GaIn₂Sb₃ [No. 156]
functional: r2SCAN+D4
cell volume per atom: 32.7 Å^3/atom

ilmenite-type LiNbO3 [R-3], -1.2% biaxial strain in the (0001) plane
functional: DFT (PBEsol)
cell volume per atom: 10.8 Å^3/atom
observed: unstrained LiNbO3 (R-3): volume 11.26 Å³/atom (diffraction)

Cu₃Ni₃Sb₂ [No. 25]
functional: DFT-LDA
cell volume per atom: 12.9 Å^3/atom

CrTlNaO₃ [No. 33]
functional: PBE+U
cell volume per atom: 16.0 Å^3/atom

ε-Hf₃N₂, +1% biaxial strain in the (0001) plane
functional: rev-vdW-DF2
cell volume per atom: 14.0 Å^3/atom

B2 NiAl [Pm-3m]
functional: DFT (PBE)
cell volume per atom: 12.1 Å^3/atom
observed: volume 11.96 Å³/atom (diffraction)

KI [No. 225]
functional: optB88-vdW
cell volume per atom: 42.5 Å^3/atom
observed: volume 43.78 Å³/atom (diffraction)

VS₂ [No. 205]
functional: CHGNet 0.3.0 (machine-learned potential)
cell volume per atom: 16.2 Å^3/atom

GaMn₆Nd₁₂ [No. 204]
functional: DFT (PBE)
cell volume per atom: 26.5 Å^3/atom

hcp Zn [P63/mmc]
functional: PET-MAD-S 1.6 (machine-learned potential)
remark: doubtful: it relaxed to a cell whose proportions differ from the given one's by over 8%
cell volume per atom: 15.1 Å^3/atom
observed: volume 15.21 Å³/atom (diffraction)

delta-Al₃Pd₂, -3% biaxial strain in the (11-20) plane
functional: MEAM (force field)
cell volume per atom: 14.4 Å^3/atom

Ga₂CdO₄ [No. 82], at 4 GPa
functional: DFT (PBEsol)
cell volume per atom: 13.5 Å^3/atom

TaNb [P4/nmm]
functional: DFT (PBE)
cell volume per atom: 18.2 Å^3/atom

TaVS5 [Pm]
functional: DFT (PBE)
cell volume per atom: 22.2 Å^3/atom

SnMg₁₄Li [No. 38]
functional: PET-OMat-S (machine-learned potential)
cell volume per atom: 22.5 Å^3/atom

Fe [No. 225]
functional: DFT (PBEsol)
remark: doubtful
cell volume per atom: 9.8 Å^3/atom
observed: Fe (Im-3m): volume 11.64 Å³/atom (10 K, diffraction)

TiNiAl2 [Fm-3m], at 4.5 GPa
functional: DFT (PBEsol)
cell volume per atom: 13.3 Å^3/atom

wurtzite BAs [No. 186]
functional: PET-OMAD-S (machine-learned potential)
cell volume per atom: 13.7 Å^3/atom
observed: BAs (F-43m): volume 13.63 Å³/atom (diffraction)

delta-MoN [No. 186], -2% uniaxial strain along [0001]
functional: MACE-MPA-0 (machine-learned potential)
cell volume per atom: 9.9 Å^3/atom
observed: unstrained MoN (P63mc): volume 10.01 Å³/atom (diffraction)

NiZnSn2 [P-3m1], at 2.5 GPa
functional: r2SCAN meta-GGA
cell volume per atom: 18.5 Å^3/atom

rock-salt ZrC [No. 225]
functional: MACE-MPA-0 (machine-learned potential)
cell volume per atom: 13.2 Å^3/atom
observed: volume 12.98 Å³/atom (298 K, diffraction)

ordered ZnIn₀.₅Ga₁.₅O₄ [No. 166]
functional: MACE-MPA-0 (machine-learned potential)
cell volume per atom: 11.4 Å^3/atom

CdZnTe2 [P-4m2], +2.4% biaxial strain in the (110) plane
functional: PBE+D3(BJ)
cell volume per atom: 31.8 Å^3/atom

β-Sn₃N₄ [No. 176]
functional: DFT (PBE)
cell volume per atom: 17.2 Å^3/atom

HfAl₂BaO₆ [No. 121]
functional: r2SCAN meta-GGA
cell volume per atom: 10.7 Å^3/atom

Al₁₀FeTa [No. 149]
functional: PET-OMat-S (machine-learned potential)
cell volume per atom: 15.4 Å^3/atom

GaMg₆LiO₈ [No. 123]
functional: CHGNet 0.3.0 (machine-learned potential)
cell volume per atom: 9.6 Å^3/atom

Al₂BiLaO₆ [No. 155], +1% biaxial strain in the (0001) plane
functional: r2SCAN meta-GGA
cell volume per atom: 11.0 Å^3/atom

Ti₃Ca₂BaO₉ [No. 65], +0.5% biaxial strain in the (100) plane
functional: DFT (PBEsol)
cell volume per atom: 11.9 Å^3/atom

AlGa₂P₃ [No. 119], -1% biaxial strain in the (110) plane
functional: GFN1-xTB (tight binding)
cell volume per atom: 21.9 Å^3/atom

AlInO₃ [No. 194], at 6 GPa
functional: PBEsol+D3(BJ)
cell volume per atom: 10.6 Å^3/atom

24R-SiC [R3m], +1.5% uniaxial strain along [11-20]
functional: DFT (PBE)
cell volume per atom: 10.6 Å^3/atom
observed: unstrained SiC (24-layer polytype, R3m): volume 10.37 Å³/atom (diffraction)